First-principles data

Within HSE06, an arsenic substitutional on sulfur (next to 1 Mn and 2 Ni) in a sheet of MnNiS4 (1 in 24) (remark: doubtful) is found to have a computed width of the largest electronic gap close to E_F of 0.328 eV.

Within WC, Zn substituting for Cd (3-fold site) in Cd2InSbO6 [R3] (1 in 6) is found to have a computed width of the largest electronic gap close to E_F of 0.758 eV and a computed energy separation between the highest filled and lowest empty states of 0.758 eV.

A neutral S vacancy in SnS [P21/m] (32-atom cell) was studied in r2SCAN+rVV10, where its computed width of the largest electronic gap close to E_F equals 0.570 eV and its computed energy separation between the highest filled and lowest empty states equals 0.570 eV. When undoped SnS (Pnma) is measured, the band gap is 1.01 eV (powder, diffuse reflectance spectroscopy).

N substituting for O in Lu2O3 [R-3c] (1 in 18) was studied in DD-RSH-CAM (remark: doubtful), where its computed width of the largest electronic gap close to E_F equals 4.000 eV. Measurements on undoped Lu2O3 (cubic, Ia-3) find a band gap of 5.8 eV.

Ga8P7As [P3m1] was studied in B3LYP, where its computed width of the largest electronic gap close to E_F equals 2.352 eV and its computed energy separation between the highest filled and lowest empty states equals 2.352 eV.

Within SOGGA, Sr2CdO3 [Imm2] is found to have a computed width of the largest electronic gap close to E_F of 1.481 eV and a computed energy separation between the highest filled and lowest empty states of 1.481 eV.

Within revTPSS, a neutral vacant indium site in CuInHfSe4 [Imma] (28-atom cell) is found to have a computed width of the largest electronic gap close to E_F of 0.343 eV and a computed energy separation between the highest filled and lowest empty states of 0.000 eV.

Within LDA, ZrS3 [P21/m] is found to have a computed width of the largest electronic gap close to E_F of 0.961 eV and a computed energy separation between the highest filled and lowest empty states of 0.961 eV. Measurements on it find a band gap of 2.0 eV (roughly, at an unstated temperature).